ordered Hf0.5Zr0.5Zn2(100) surface [Immm], film thickness 8.5 Å
functional: HISS
workfunction: 4.62 eV

MnSb2Zr5 [I4/mcm]
functional: LDA
remark: doubtful: it includes the strain energy of another functional's geometry
ΔEf: -0.56 eV atom⁻¹

Ga2La2Mg, (100) thin film, about 8 Å thick, orientation given in the ordered crystal's axes, with tin in place of the outermost gallium
functional: LDA
workfunction: 3.26 eV

CuGa3In(100) surface [P2_1/m], film thickness 11.9 Å
functional: LDA
workfunction: 4.32 eV

Al2N7Sc4Y [C2/m]
functional: HSE06
calculated maximum bandgap in the neighbourhood of the Fermi energy: 1.452 eV
calculated electronic gap between occupied and empty levels: 1.452 eV

Cl2SiSr3(100) surface [Immm], film thickness 12.2 Å
functional: TM
CBM depth below vacuum: 2.24 eV

CdZn2Te3 [Cmc21], (100) surface, 6.6 Å film
functional: PBEsol
surface energy: 0.29 J/m2

Be2HgZn3Te6 [Cm], S substituting for Te (site 6 of 6), 1 in 18
functional: HSE06
calculated maximum bandgap in the neighbourhood of the Fermi energy: 1.760 eV
calculated electronic gap between occupied and empty levels: 1.760 eV

RuYZn2 [I4/mmm], Al_Zn center, 1 in every 16 substituted
functional: r²SCAN
lattice parameter along the a axis: 4.056 Å
lattice parameter c: 8.181 Å
average nearest-neighbor distance at the 12-coordinate dopant site: 2.860 Å
lattice volume change on a per-atom basis: 0.443 %

Ge2N2O [Cmc2_1], Pb_Ge center, 1 in every 12 substituted
functional: HISS
calculated maximum bandgap in the neighbourhood of the Fermi energy: 4.687 eV
calculated electronic gap between occupied and empty levels: 4.687 eV

Cd8S2Se5Te [Cm]
functional: PBEsol
calculated maximum bandgap in the neighbourhood of the Fermi energy: 0.226 eV
calculated electronic gap between occupied and empty levels: 0.226 eV

CsAuI4O12 [C2]
functional: HSE06
lattice parameter along the a axis: 14.05 Å
cell length b: 5.953 Å
lattice parameter c: 8.425 Å
cell angle beta (conventional cell): 107.8 deg
measured: a = 13.775, b = 5.589, c = 8.482 Å (single crystal, 293 K, single-crystal X-ray diffraction, on the paper's own axes)

Bi2CdRa2 [Ibam], neutral v_Bi center, relative to the pure elements, supercell of 30 atoms
functional: N12
remark: doubtful: it includes the strain energy of another functional's geometry
defect formation enthalpy ΔHf: 1.81 eV

Ir2RhTe6(110) surface [C2/m], film thickness 7.9 Å
functional: WC
workfunction: 4.98 eV

silver, (311) thin film, thickness ≈ 10 Å
functional: PBEsol
workfunction: 4.29 eV

BCo2Ni [I-4]
functional: PET-OMat-S (machine-learned potential)
remark: without LO-TO splitting
highest Γ-point phonon frequency: 513 cm^-1